Computed values

Calculations on HfTaTeSSe2 (Pm) with rVV10 yield a density of states within about 0.4 eV of the Fermi level of 0.474 states/eV per atom.

With PBEsol, we obtain for C2 Ga1 Nb4 Pb1 (P-6m2, No. 187) a reflectance at 589 nm of 48.65 %, a refractive index at 589 nm of 3.438, an extinction coefficient at 589 nm of 2.662, a refractive index at 193 nm of 1.755 and an extinction coefficient at 193 nm of 2.447.

As measured, unstrained MnCo2Si (L2_1 Heusler, Fm-3m) has a saturation moment per atom of 1.23 μB. Calculations on MnCo2Si (Fm-3m) (on the lattice of MnRh2Si) with TPSS yield a net moment of 1.25 μB per atom.

With MGGAC, we obtain for Ba2AlNbO6 (Fm-3m) (remark: doubtful) a hole mass (harmonic mean over directions) of 1.232 m_e.

Calculations on ordered Sn0.1Ge0.3Si0.6 (R3m, No. 160) with GFN1-xTB (tight binding) yield a lowest optical phonon at the zone centre (negative if imaginary) of 33.28 cm⁻¹.

With r²SCAN, we obtain for ordered GaP0.5As0.5 (P-3m1, No. 164) (same cell size and shape as Al2PAs) a density of states within about 0.4 eV of the Fermi level of 0.315 states/eV per atom.

With PET-OMat-S (machine-learned potential), we obtain for RbKCu4Cl4I2 (Pm) (+1.5% biaxial strain in the (100) plane) an energy relative to the unstrained cell of 0.719 meV/atom and a mean in-plane stress, positive in tension of 0.249 GPa.

With MACE-MPA-0 (machine-learned potential), we obtain for Cu2 S1 Se2 Si1 (Cmc21, No. 36) a volume of 20.1 Å³ per atom.

Calculations on Au1 Pd3 (Cmmm, No. 65) (pressurized to 4.5 GPa) with r²SCAN yield a lattice constant a of 5.556 Å, a lattice constant b of 7.884 Å, a lattice constant c of 2.776 Å, a density of 14.10 g/cm³, a mean distance to the nearest neighbour of 2.776 Å and a shortest distance from Au to its first shell of neighbours of 2.776 Å.

Calculations on ordered Si2.5Sn1.5C (Cm, No. 8) with PBEsol yield an energy of formation of 0.32 eV per atom.

With r²SCAN, we obtain for BeCd6Te7 (R3) a volume of 33.1 Å³ per atom.

Calculations on BiTeSe3 (P21/m) (at 6 GPa) with MS2 yield a density of states within about 0.2 eV of the Fermi level of 0.192 states/eV per atom.

Calculations on Ba2 Bi1 O6 Sb1 (R-3, No. 148) (+1% (0001) biaxial strain) with QSGW yield an onset of strong absorption (10 per μm) of 4.901 eV, a reflectance at 589 nm of 12.45 %, a refractive index at 589 nm of 2.090, an extinction coefficient at 589 nm of 0.000, a refractive index at 193 nm of 2.538 and an extinction coefficient at 193 nm of 0.797.

Calculations on Cd2 Mg1 O5 Zn2 (Cc, No. 9) with HSE06 yield an energy relative to the Imm2 order of 5.113 meV/atom.

With rVV10, we obtain for Al3 As1 Ga5 N7 (P3m1, No. 156) an energy of formation of -0.75 eV per atom.

With SG4, we obtain for Hg1 Ir7 (Fm-3m, No. 225) a longitudinal speed of sound in a polycrystal of 5.092 km/s, a transverse speed of sound in a polycrystal of 2.771 km/s and an elastic Debye temperature of 376.1 K.

Calculations on Mg2Y2Rh4SnSi3 (P-1) (P-1 order with 42% unlike pairs) with MACE-MPA-0 (machine-learned potential) yield a bulk modulus of 105 GPa.

Calculations on Ni1 Pd3 (Cmmm, No. 65) (same cell size and shape as PtPd3) with r²SCAN yield a Poisson's ratio (Hill average) of 0.318, a longitudinal speed of sound in a polycrystal of 4.395 km/s, a transverse speed of sound in a polycrystal of 2.270 km/s and an elastic Debye temperature of 307.0 K.

With PBEsol, we obtain for Fe4 Mn1 V5 (P4/mmm, No. 123) (-1.5% (001) biaxial strain) a strain normal to the (001) plane of 1.963 %.

Calculations on Mg1 Pb1 S2 (P3m1, No. 156) with HSE06@PBE yield a theoretical smallest direct gap of 2.325 eV.

With PBEsol+DMFT, we obtain for Ti3GaC (Pm-3m) a largest lasting moment of a d shell in the paramagnet of 0.133 μB, a largest instantaneous moment of a d shell of 1.598 μB and a mass enhancement of the quasiparticles of 1.201.

Calculations on W3MoSe6Te2 (Pmm2) (+2.25% shear strain between [010] and [001]) with rev-vdW-DF2 yield a mean electron mass of 0.66 electron masses.

With r2SCAN+D3(BJ), we obtain for Se5 Te1 V3 (Cm, No. 8) (remark: doubtful: a missing or small moment may come from starting with too little spin, or none) a density of 6.140 g/cm³, a mean distance to the nearest neighbour of 2.435 Å, a lattice constant a of 13.48 Å, a lattice constant b of 3.362 Å, a lattice constant c of 8.576 Å and a mean distance from the V site to its first shell of neighbours of 2.496 Å.

Calculations on Ba6 Ca1 Mg4 Sr5 (C2/m, No. 12) with r²SCAN yield a volume of 49.5 Å³ per atom.

Calculations on C6H2F2N2O (P212121, No. 19) with r2SCAN+D3(BJ) (remark: doubtful) yield a hole mass (harmonic mean over directions) of 7.524 m_e.

Calculations on Co2 Ge2 Ni1 Ru1 (P3m1, No. 156) with PBEsol (remark: without LO-TO splitting) yield a top optical phonon of 280 cm⁻¹.

Calculations on RhCu2 (Cmcm) (on the lattice of NiCu2) with MACE-MPA-0 (machine-learned potential) yield a shear modulus (Hill average) of 76.06 GPa, a Young's modulus (Hill average) of 210.9 GPa, a Poisson's ratio (Hill average) of 0.387, a longitudinal speed of sound in a polycrystal of 6.114 km/s, a transverse speed of sound in a polycrystal of 2.630 km/s and an elastic Debye temperature of 391.1 K.

Calculations on As1 Pt5 Sc1 (P4/mmm, No. 123) (same cell size and shape as YPt5As) with PBEsol yield a bulk modulus of 169 GPa.

Calculations on ordered Mg0.5Cd0.5S (P3m1, No. 156) (same cell size and shape as MgZnS2) with HSE06 yield a mean electron mass of 0.23 electron masses.

In the lab, unstrained Cr1 Sn2 (Fddd) shows a volume of 19.68 Å³/atom (diffraction). Calculations on Cr1 Sn2 (P6222, No. 180) (+1.5% (0001) biaxial strain) with PBEsol yield a volume of 20.0 Å³ per atom.

Calculations on Ga1 Hf1 Na1 Te4 (Cm, No. 8) with OFR2 (remark: doubtful: it includes the strain energy of another functional's geometry) yield an energy of formation of -0.65 eV per atom.

Calculations on Ca2 Cs1 K1 Sb2 (P4mm, No. 99) with LDA+SOC (remark: without LO-TO splitting) yield a top optical phonon of 204 cm⁻¹.